Computed values

Li8WSe3O16 (P2) by evGW0@PBEsol -> theoretical minimum direct energy gap 5.474 eV, median optical excitation energy 12.66 eV
Sr5Se4Te (I4/m) by HSE06 -> theoretical minimum direct energy gap 3.272 eV
triclinic Co8P8Te5Se3 (P1), (001)-plane biaxial strain: -2% by GW (G0W0@PBEsol) -> theoretical minimum direct energy gap 1.051 eV
TaNbI6Br2 (C2), +0.75% uniaxial strain along [010] by rVV10 -> theoretical minimum direct energy gap 0.389 eV
keatite (silica) by DD-PBE0 -> theoretical minimum direct energy gap 10.15 eV; vs experimental value: SiO2 (P42/mnm): optical gap 8.75 eV (single crystal, 290 K, optical absorption threshold)
trigonal ZrMo2O8 (zirconium molybdate) (P-3m1), -1% uniaxial deformation along [11-20] by r2SCAN+rVV10 -> theoretical minimum direct energy gap 3.540 eV
monoclinic Sr2Pb4I11Br (Pm) by rVV10 -> theoretical minimum direct energy gap 2.083 eV
orthorhombic LaTaN2O (Fmmm), (001)-plane biaxial strain: -0.75% by HSE06 -> theoretical minimum direct energy gap 1.676 eV, strain energy 2.197 meV atom⁻¹, average in-plane stress (tensile positive) -3.424 GPa; vs experimental value: unstrained LaTaN2O (alloy, Imma): band gap 2.0 eV (optical measurement)
trigonal Se (P3121), +1.5% shear strain between [11-20] and [0001] by HSE06+D3 -> theoretical minimum direct energy gap 2.394 eV, direction-averaged hole mass m_h (harmonic mean) 0.502 m₀, median optical excitation energy 4.973 eV, strain energy 0.245 meV atom⁻¹, stress in shear 0.215 GPa; vs experimental value: unstrained Se (P3221): smallest direct gap 1.95 eV (at an unstated temperature); unstrained Se (trigonal, P3121): hole mass 1.4 m_e (density-of-states)
In3Ga4SbAs6 (Cm), +2% biaxial strain in the (001) plane by HSE06 -> theoretical minimum direct energy gap 0.214 eV
triclinic BaSi7P10 (P1) by PBEsol+D3 -> theoretical minimum direct energy gap 0.737 eV
rhombohedral In5GaAlP7 (R3m) by HSE06 -> theoretical minimum direct energy gap 1.473 eV